First-principles data

Compound; Symmetry; Functional; Total magnetic moment per atom [μB per atom]; measured
Zr2Fe3Sn; P6_3/mmc; r²SCAN; 0.79; -
Cs3MoF8; I-42m; r2SCAN+U; 0.08; -
Sc3Mg2; R-3m; r²SCAN; 0.17; -
CoPt3; P4/mmm; r²SCAN; 0.77; Co0.25Pt0.75 (Pm-3m): saturation moment per atom 0.7 μB
Am3N2; P-3m1; r2SCAN+rVV10; 4.16; -
melilite-type Gd2Be2GeO7; -; r²SCAN; 0.00; -
NaNpTiO5; C2/c; r²SCAN; 0.25; -
SrPbMnBr6; P-31c; r2SCAN+U+rVV10; 0.00; -